Compound	Symmetry	Case	measured	Functional	Remark	Result
In2Ga6N7Sb	Pm	C substituting for N (site 5 of 7), 1 in 14	-	SG4	-	electronic density of states near the Fermi level (within about 0.4 eV) 0.088 states/eV per atom
orthorhombic barium niobium oxide (BaNb2O6)	No. 55	(100) surface plane, 9.1 Å film	bulk BaNb2O6 (C2221): band gap 3.84 eV (powder, diffuse reflectance)	HSEsol	-	calculated minimum direct band gap 4.443 eV
trigonal calcium gold tin germanide (Ca3AuSn3Ge2)	No. 157	Na dopant on a Ca site, 1 in 9	-	PBEsol	-	electronic density of states near the Fermi level (within about 0.4 eV) 0.391 states/eV per atom
tetragonal intermetallic La2YPt2	No. 127	neutral vacant Y site, 30-atom cell	-	PBEsol	-	electronic density of states near the Fermi level (within about 0.4 eV) 0.887 states/eV per atom
(101)-oriented tetragonal intermetallic Hf3Mn2Pd surface	No. 123	9.0 Å film	-	HSE06	-	calculated band gap E_g 0.00 eV
hexagonal intermetallic Rh3In	No. 194	-	-	AM05	-	formation energy from the elements -0.13 eV atom⁻¹
cubic intermetallic TaNbMoRh	No. 216	Ag dopant on a Rh site, 1 in 8	-	LDA	doubtful: it includes the strain energy of another functional's geometry	ΔE_sub 1.82 eV
tetragonal intermetallic Fe2CuAl3	No. 123	-	-	PBEsol	-	lattice parameter a 2.899 Å; unit-cell parameter c 8.476 Å; D_calc 5.973 g/cm3; mean nearest-neighbour (NN) spacing 2.454 Å; minimum atomic pair distance r_min 2.417 Å
rhombohedral scandium carbide (Sc2C)	No. 166	(11-20) surface plane, 13.2 Å film	-	BEEF-vdW	-	work function φ 3.04 eV
Sc6AlGaO2	Fmmm	-	-	PBEsol	-	electronic density of states near the Fermi level (within about 0.4 eV) 0.582 states/eV per atom; polycrystalline shear modulus in the Voigt-Reuss-Hill approximation 46.62 GPa; isotropic Young's modulus in the Voigt–Reuss–Hill (VRH) scheme 120.8 GPa; highest phonon frequency at q = 0 for the cell used in the calculation 518.7 1/cm; mixing energy relative to Sc3GaO and Sc3AlO in the Pmmm structure 1.823 meV per atom; Poisson's ratio (Hill) 0.295
tetragonal intermetallic MgHfZrZn	No. 99	W dopant on a Hf site, 1 in 8	-	r2SCAN	-	lattice parameter a 3.086 Å; unit-cell parameter c 8.325 Å; avg. dopant–NN distance (12 neighbors) 3.079 Å; volume change per atom -1.812 %
half-Heusler TiNiGe	-	-	-	LDA	-	polycrystalline shear modulus in the Voigt-Reuss-Hill approximation 93.96 GPa; isotropic Young's modulus in the Voigt–Reuss–Hill (VRH) scheme 238.6 GPa; elastic modulus C11 281.9 GPa; elastic modulus C12 117.8 GPa; elastic modulus C44 102.9 GPa; Poisson's ratio (Hill) 0.270
BaTe	Pm-3m	neutral Te interstitial, 32-atom cell	-	PBEsol	-	calculated width of the largest electronic gap close to E_F 0.249 eV; calculated gap between the highest occupied and lowest unoccupied levels 0.249 eV
monoclinic Ga6PAs5	No. 6	Sn dopant on a Ga site (site 3 of 6), 1 in 12	-	r2SCAN	doubtful	ΔE_sub 1.64 eV
rhombohedral indium gallium phosphide (InGa4P5)	No. 160	(11-20) surface plane, 5.9 Å film	-	PBEsol	-	mean nearest-neighbour (NN) spacing 2.355 Å; extent of the slab's atomic coordinates along the surface normal 4.673 Å; minimum atomic pair distance r_min 2.318 Å
HgZn2Te3	I-4m2	-	-	PBEsol	-	elastic modulus C13 39.78 GPa; elastic modulus C33 65.26 GPa; elastic modulus C44 27.41 GPa; Poisson's ratio (Hill) 0.317; polycrystalline longitudinal elastic wave velocity v_l 3.362 km/s; transverse wave speed c_T in a polycrystalline solid 1.741 km/s